Simulation summary

Ba2HfO6Pt in Fm-3m / DD-r²SCANH+SOC / computed smallest direct gap: 3.786 eV
CdSe6Zn5 in R3m / GGA-PBEsol / formation energy from the elements: -0.64 eV atom⁻¹
CSc2TiZn in P4/mmm / MACE-MPA-0 (machine-learned potential) / wavenumber of the lowest-lying optical phonon at the Brillouin zone centre (negative if imaginary): 93.11 1/cm
ordered Sn0.1Si0.3Ge0.6 in Cm, pressure: 4 GPa / MGGAC / computed band-gap energy: 0.94 eV
As4BeCdGe2 in I-4, -1% uniaxial strain parallel to [001] / DSH+SOC / computed band-gap energy: 0.93 eV
InGa2AsSb2 in P3m1, -2.4% biaxial strain in the (0001) plane / GGA-PBEsol / mean density of states in a window of roughly ±0.2 eV centred on E_F: 0.110 states/eV per atom / strain energy E_s: 11.17 meV/atom / average in-plane normal stress (+ tensile, − compressive): -2.593 GPa
ZrGaAl2 in I4/mmm / DFT-LDA / cell volume per atom: 16.8 A^3/atom
zinc metasilicate ilmenite / r²SCAN / unit-cell parameter a: 4.748 Å / c: 13.77 Å / crystallographic density D_x: 5.242 g/cc / mean distance to the closest neighbouring atom: 1.811 Å / shortest Si nearest-neighbour distance: 1.771 Å / maximum distance from Si to its first-shell neighbors: 1.811 Å; vs experiment: a = 4.746, c = 13.757 Å (ilmenite), density 5.253 g/cm³ (ilmenite, X-ray density, powder X-ray diffraction)
O6PbSnTi2 in I4mm / LDA+U (remark: doubtful: it includes the strain energy of another functional's geometry) / mixing energy relative to PbTiO3 and SnTiO3 in the P4mm structure: 4.889 meV/atom
Cd3S2Se4Zn3 in P3m1 / r²SCAN+D3(BJ)-ATM / wavenumber of the lowest-lying optical phonon at the Brillouin zone centre (negative if imaginary): 23.96 1/cm / orientationally averaged electronic relative permittivity ε_r,∞: 6.084 / polarization-averaged long-wavelength refractive index: 2.467
BO4V in I4_1/amd / r²SCAN / elastic constant C13: 180.2 GPa / elastic constant C33: 676.4 GPa / elastic constant C44: 190.4 GPa / Hill-averaged Poisson ratio: 0.235 / polycrystalline longitudinal elastic wave velocity v_l: 10.93 km s⁻¹ / speed of sound (shear waves, polycrystal): 6.432 km s⁻¹
AgAuBi4 in P4/mmm / PET-OMAD-S (machine-learned potential) (remark: without LO-TO splitting) / top zone-centre optical mode: 110 1/cm
BaGe2Mg2 in Fmmm / PBEsol+D3 / mean density of states in a window of roughly ±0.4 eV centred on E_F: 0.363 states/eV per atom
Pb2SSe2Zn in P-3m1 / PET-OMat-S (machine-learned potential) / cell volume per atom: 25.2 A^3/atom
I3KRb2 in P-3m1 / DD-RSH-CAM / computed smallest direct gap: 6.408 eV
ordered NaAl0.5Ga0.5S2 in I-42m / r²SCAN-L / formation energy from the elements: -1.21 eV atom⁻¹
B2Co3Y in P6/mmm, pressure: 5 GPa / WC / mean density of states in a window of roughly ±0.2 eV centred on E_F: 0.519 states/eV per atom
AlBa3Ga2La3Si3 in C2 / HSEsol / computed band-gap energy: 0.00 eV
Cd2HfO4 in C2/m / GGA-PBEsol / electron effective mass m*: 0.27 mₑ
CaF6Pd in Fm-3m / HSE (remark: doubtful) / hole effective mass (harmonic mean over directions): 4.438 mₑ
Pd2CuSn in I4/mmm, -3% biaxial strain in the (010) plane / WC / mean density of states in a window of roughly ±0.2 eV centred on E_F: 0.355 states/eV per atom / mean Fermi velocity ⟨v_F⟩: 8.737 10⁵ m/s
monoclinic copper germanium sulfide in Cc, -0.8% uniaxial strain parallel to [001] / PET-MAD-S 1.6 (machine-learned potential) / wavenumber of the lowest-lying optical phonon at the Brillouin zone centre (negative if imaginary): 60.47 1/cm
α-PbO2-type germanium oxide, shear strain of +5.4% between the [001] and [010] directions / HSE / computed band-gap energy: 4.10 eV; vs experiment: unstrained GeO2 (rutile, P42/mnm): band gap 4.68 eV (10 K, optical absorption)
Au5Ta in P4/mmm / r²SCAN / ρ_0λ along c: 16.97 10⁻¹⁶ Ω m²